[r2SCAN+U] Rb2MgCrF6 [P4/mmm]: density = 4.22 g/cm³, energy above competing phases = 36 meV/atom
[r²SCAN] K2AgZnF6 [#87], bands: r2scan: width of the frontier d band = 0.55 eV, strongest hopping in the frontier d bands = 0.046 eV, dimensions in which the strong hoppings join the ions = 2, spread of the frontier d orbitals' levels = 0.00 eV
[r2SCAN+D4] HfMoO4(TeO3) [#11]: volume = 17 Å³ per atom
[r2SCAN+rVV10] O2H5I [#8]: formation energy = -0.8 eV per atom
[r²SCAN] Mn3Se4 [#2] (remark: the magnetic order is undecided): magnetic moment = 0.0 μB per atom
[r2SCANh] Li2MgZnP2 [#122]: volume = 17 Å³ per atom
[r2SCAN+U] NiZrF6 [#148]: magnetic moment = 0.0 μB per atom
[r²SCAN] LiTi3O5 [#8], element: Li: mean voltage of filling it with Li = 1.25 V
[r2SCAN+rVV10] WMoO5Cl2 [#2]: volume = 17 Å³ per atom
[GGA-PBE] LiCrVF6 [#102]: volume = 12 Å³ per atom
[r2SCAN+rVV10] Cd2Si2SbAs3 [#5]: density = 5.18 g/cm³, energy above competing phases = 35 meV/atom, cohesive energy = 3.15 eV/atom
[HSE] AlAcSnBr8 [#82]: calculated band gap = 3.9 eV
[HSE] tetragonal CsPb2Cl5 [#140]: calculated least direct gap = 4.95 eV, calculated band gap with spin-orbit coupling = 4.04 eV; vs measured: optical gap = 4.27 eV (from a direct Tauc plot, at an unstated temperature, by optical absorption, on a thin single-crystal plate)
[r²SCAN] LuGaO2 [#194]: formation energy = -2.4 eV per atom
[r2SCAN+U] LiVSiO4 [Cmcm]: formation energy = -2.8 eV per atom
[r2SCAN+U+rVV10] MnSbF8 [#12] (remark: the magnetic order is undecided): magnetic moment = 0.4 μB per atom
[HSE06, on r2SCAN's cells] NaAuF4 [#140]: HSE06 gap's slope with pressure = -29.1 meV per GPa, slope of the HSE06 band gap with the logarithm of the volume = 1.14 eV
[HSE] AgBa2NbO6 [#87]: calculated band gap = 0.6 eV
[HSE] NaScS2 [#166]: formation energy = -1.9 eV per atom
[r2SCAN+U] LiMn2O4 [#10]: volume = 10 Å³ per atom; vs measured: LiMn2O4 (Fd-3m): volume = 9.98 Å³/atom (diffraction)
[r2SCAN+U] FeTi2VO7 [#2] (remark: the magnetic order is undecided): largest atomic moment = 3.85 μB, magnetisation = 0.00 T, lead of parallel spins over the best other order = -75 meV per magnetic atom
[r²SCAN] Cs2LiLaSb2 [P-4m2]: density = 4.34 g/cm³, energy above competing phases = 6 meV/atom, cohesive energy = 2.91 eV/atom
[r2SCAN+rVV10] TiVI6 [#43]: formation energy = -0.8 eV per atom
[r2SCAN+rVV10] K3AgAu2Bi2 [#12]: volume = 38 Å³ per atom
[r²SCAN] WFeC [#62]: largest atomic moment = 2.33 μB, magnetisation = 0.00 T, size of the spin polarisation at Fermi level = 0.0 %, lead of parallel spins over the best other order = 0.0 meV per magnetic atom
[r2SCAN+rVV10] AgTcCl6 [Pc]: volume = 24 Å³ per atom
[r²SCAN] ScHfAsTe [R3m]: states at Fermi level = 0.07 per eV per atom
[r²SCAN] Gd2RhAl6Si4 [#166] (remark: the magnetic order is undecided): magnetic moment = 1.1 μB per atom
[GGA-PBE] TmPd3In2 [#164]: density = 10.59 g/cm³, states at Fermi level = 0.44 per eV per atom
[r²SCAN] V3O2F4 [#136]: spin polarisation of a current along its best direction = 0.0 %, largest altermagnetic splitting = 0.00 eV, mean altermagnetic splitting = 0.000 eV, lead of the best altermagnetic order over the best other = -1.8 meV per magnetic atom
[rev-vdW-DF2] PtSnBr6 [#148]: formation energy = -0.4 eV per atom
[r2SCAN+rVV10] Pr5Th3S6 [#166] (remark: 4f moments left out): largest atomic moment = 0.10 μB, magnetisation = 0.07 T, size of the spin polarisation at Fermi level = 8 %